{"compound": "C12H10P2Te2", "space_group": "P1", "method": "HSE06+D3", "calculated electronic band gap [eV]": 1.78}
{"compound": "nickel hexathiohypodiphosphate (NiPS3)", "space_group": "No. 12", "method": "hybrid DFT (HSE06)", "calculated electronic band gap [eV]": 2.83, "experiment": "band gap 1.6 eV"}
{"compound": "Ba2CdReO6", "space_group": "No. 225", "method": "AM05", "calculated electronic band gap [eV]": 0.00}
{"compound": "FeSn4", "space_group": "No. 124", "system": "+0.5% biaxial strain in the (001) plane", "method": "hybrid DFT (HSE06)", "calculated electronic band gap [eV]": 0.00}